CdSnBiSb (space group I212121) by vdW-DF-C09 (remark: doubtful: it includes the strain energy of another functional's geometry) => formation energy 0.12 eV atom⁻¹
CuGaSTe (space group I2_12_12_1) by DFT-PBEsol => G_Hill 29.45 GPa, polycrystalline Young's modulus (Hill) 77.19 GPa, Voigt-Reuss-Hill Poisson ratio ν_VRH 0.311, isotropic aggregate VP 4.435 km/s, S-wave velocity of the polycrystalline material 2.324 km/s
Sc2RuAg2 (space group I4/mmm) by PET-OMat-S (machine-learned potential) => elastic stiffness constant C44 49.22 GPa, Voigt-Reuss-Hill Poisson ratio ν_VRH 0.310, isotropic aggregate VP 4.630 km/s, S-wave velocity of the polycrystalline material 2.431 km/s, θD from elastic constants 308.3 K
cubic potassium hexahydridosilicate (space group Fm-3m) by PET-OMAD-S (machine-learned potential) (remark: without LO-TO splitting) => top zone-centre optical mode 1738 cm⁻¹ [observed: highest zone-centre phonon 1739 cm⁻¹ (powder, Raman)]
MgHgZn2O4 (space group Pmm2) by DFT-PBEsol => average volume per atom 13.0 A^3/atom
Ta3P5 (space group Cmcm) by DFT (r2SCAN) (remark: doubtful: this method may have relaxed the cell to another structure than the given one) => electronic DOS in a window of about ±0.4 eV centered on the Fermi energy 0.505 states/eV per atom
TaCu3 (space group P63/mmc) by DFT (LDA) => formation energy 0.15 eV atom⁻¹
RbAuC2 (space group P4/mmm), -4.5% uniaxial strain along [001], other dimensions held by vdW-DF-cx => computed lowest direct band-gap energy E_dir 1.685 eV
HgMgS2 (space group P3m1) by PET-OMAD-S (machine-learned potential) (remark: without LO-TO splitting) => top zone-centre optical mode 327 cm⁻¹
LuScAu2O6 (space group P2/m) by SevenNet-0 (machine-learned potential) => bulk modulus K 120 GPa
HfSnO4 (space group P-421m) by PET-OMAD-S (machine-learned potential) => average volume per atom 12.3 A^3/atom
Li4SrAs2 (space group R-3m) by BEEF-vdW => formation energy -0.87 eV atom⁻¹